Computed values

Au$_{5}$Sn [R32, No. 155], In$_\text{Sn}$ defect, 1/4 substitution by r2SCAN meta-GGA (remark: doubtful) => substitution energy -0.4 eV
Pb$_{4}$C$_{3}$Ge [P3m1, No. 156] by r2SCAN meta-GGA => cell volume per atom 22 Å^3/atom
β-LiAsSe$_{2}$(0 1 0), 13.5 Å slab by PBE0@PBE => calculated band-gap energy 1.7 eV [lab value: bulk LiAsSe2 (Cc): band gap = 1.11 eV (powder)]
Mg$_{2}$CdZnS$_{4}$(11$\bar{2}$0) [P3m1, No. 156], 4.0 Å slab by DFT (PBE) => CBM depth below vacuum 3.4 eV